Simulation summary

## HfRh3 (111) (space group Pm-3m), film thickness 9.1 Å
r²SCAN results
WF: 4.55 eV

## ZrCoNiSi2 (space group I-4m2)
GGA-PBEsol results
electronic DOS in a window of about ±0.4 eV centered on the Fermi energy: 0.657 states/eV per atom
electron spin polarization in an energy window around EF: 2.01 %
largest atomic spin magnetic moment: 0.400 Bohr magnetons

## Al4P2AsSb (space group R3m), neutral As-on-Al antisite (next to 4 P), 32-atom cell, from the pure elements
WC results
remark: doubtful: it includes the strain energy of another functional's geometry
energy of formation: 2.31 eV

## GeNi2Si (001) (space group P21/m), film thickness 17.3 Å
r²SCAN results
WF: 4.57 eV

## InTe-I (100), film thickness 12.9 Å
PET-MAD-S 1.6 (machine-learned potential) results
surface energy σ: 0.16 J/m2

## wurtzite InP (11-20) (space group P63mc), film thickness 4.1 Å
PBE+D4 results
remark: doubtful: it includes the strain energy of another functional's geometry
surface energy σ: 0.65 J/m2
measured: InP (F-43m): surface energy = 0.86 J/m² (single crystal, (110) face, indentation bend fracture)

## Ti3MoSi2C6 (space group C2), (100) surface, 9.7 Å film
r2SCAN+D3(BJ)-ATM results
electronic DOS in a window of about ±0.2 eV centered on the Fermi energy: 0.226 states/eV per atom

## GaAlN2 (space group Cm), Si substituting for Ga (site 1 of 3), 1 in 9
r²SCAN results
substitutional energy: 1.03 eV

## beta-N4Si3 (space group P63/m), neutral O_{i} defect, supercell size: 28 atoms, chemical potential limit: Si-rich
SevenNet-l3i5 (machine-learned potential) results
energy of formation: 2.23 eV

## α-Bi2Se3, 2D sheet, 3-layer
r2SCAN+D3(BJ) results
hole eff. mass (directional harmonic avg.): 0.770 m₀

## AlAs4Ga3 (space group Pm), Zn_{Ga} defect (site 2 of 3), 16.7% Zn-doped
GGA-PBE results
a: 6.693 Å
b lattice parameter: 4.038 Å
unit-cell parameter c: 7.026 Å
average of the 4 shortest interatomic distances from the doping site: 2.464 Å
ΔV/V (per-atom volumes): -0.579 %

## alpha-quartz O2Si
r²SCAN results
cell volume per atom: 12.7 Å^3/atom
measured: volume = 12.54 Å³/atom (diffraction)

## Na2LiSn (space group P63/mmc), (10-10) surface, 4.3 Å film
GGA-PBE results
average nearest-neighbor distance: 2.897 Å
slab thickness between the outermost nuclei: 3.389 Å
minimum interatomic distance: 2.674 Å

## BiIn2Sb, Ge_{Bi} defect (site 2 of 3) in a sheet, 1 of 6 replaced
PET-OMat-S (machine-learned potential) results
substitutional energy: 0.62 eV

## NiAs-type TeZr (space group P63/mmc)
GGA-PBEsol results
electronic DOS in a window of about ±0.4 eV centered on the Fermi energy: 0.433 states/eV per atom

## CdHgTe2 (11-20) (space group P3m1), film thickness 4.6 Å
PBE+D3 results
calculated minimum vertical band gap: 1.938 eV

## C49 Si2Ti (001), film thickness 8.9 Å
GGA-PBEsol results
WF: 4.53 eV
measured: Si2Ti (Fddd): work function = 3.95 eV

## InN4Sc3 (100) (space group I4/mmm), film thickness 9.0 Å
AM05 results
CBM depth below vacuum: 2.50 eV

## Ag4In2SbSn (space group Pmm2), neutral Sb_{Sn} defect, supercell of 32 atoms
r2SCAN+rVV10 results
electronic DOS in a window of about ±0.4 eV centered on the Fermi energy: 0.353 states/eV per atom

## Ge3IrLa (100) (space group I4mm), film thickness 8.9 Å
r²SCAN results
surface energy σ: 1.06 J/m2

## LiORb (space group P63/mmc)
HSE06@PBE results
calculated minimum vertical band gap: 4.379 eV

## Nb2Cr2CN (space group P4mm)
r²SCAN results
cell volume per atom: 11.3 Å^3/atom

## CuGaI4 (space group I-4), neutral V_{Ga} defect, 30-atom supercell, elemental reference states
PBEsol+D3(BJ) results
remark: doubtful: it includes the strain energy of another functional's geometry
energy of formation: 3.44 eV

## Bi2S3, P_{S} defect (3-fold site) in a sheet, 8.33% P-doped
LDA results
remark: doubtful
WF: 6.44 eV